Simulation summary

Crystal  Space group  Functional  Enthalpy of formation [eV atom⁻¹]  measured
TiGeSe3  Pnma  r2SCAN+D4  -0.88  -
Rb2LuScCl6 (rubidium lutetium scandium chloride)  P-3m1, no. 164  HSEsol  -2.09  -
RbI  I4/m  rev-vdW-DF2  -1.42  RbI (Fm-3m): formation enthalpy = -332 kJ/mol (298 K)
Mn6Be7  R-3m  r²SCAN  -0.11  -
NaMgAs (sodium magnesium arsenide)  P4/nmm, no. 129  r²SCAN  -0.79  -
intermetallic TiCuAl  P6_3/mmc, no. 194  r²SCAN  -0.34  -
Zn2FeO4 (zinc iron oxide)  C2/c, no. 15  r2SCAN+U  -1.52  -
Mg5As2O10  P-1, no. 2  PBE  -2.10  -
K4MnCl6 (potassium hexachloromanganate(II))  Im-3m, no. 229  r2SCAN+U+rVV10  -2.03  -
MnCoGe (manganese cobalt germanide)  P-62m, no. 189  r²SCAN  -0.24  -
Ca2Pt2Tl  Immm  r²SCAN  -0.83  -
Ti6BeGe2 (titanium beryllium germanide)  P-62m, no. 189  r²SCAN  -0.48  -
Sr2NbMoO6 (strontium niobium molybdenum oxide)  C2, no. 5  r²SCAN  -2.90  -
LaSb (lanthanum monoantimonide)  P6_3/mmc, no. 194  PBE  -1.13  LaSb (Fm-3m): formation enthalpy = -261.1 kJ/mol (300 K, direct-reaction isoperibol calorimetry)
RhTeI  P6_3mc, no. 186  r2SCAN+rVV10  -0.40  -
BiRhSe2S  Pnma, no. 62  r2SCAN+rVV10  -0.50  -